V₃Sn (space group Cmcm), no spin | r2SCAN | volume 15.3 Å^3/atom; vs measured: V3Sn (Pm-3n): volume 15.35 Å³/atom (diffraction)